Calculated properties

Compound, System, Functional, Volume [Å³ per atom], lab value
D022 titanium trialuminide, -, PW91, 15.9, -
anti-CdCl2-type cesium oxide, -1.2% biaxial strain in the (0001) plane, PBEsol+D3(BJ), 29.6, unstrained Cs2O (R-3m): volume = 33.10 Å³/atom (diffraction)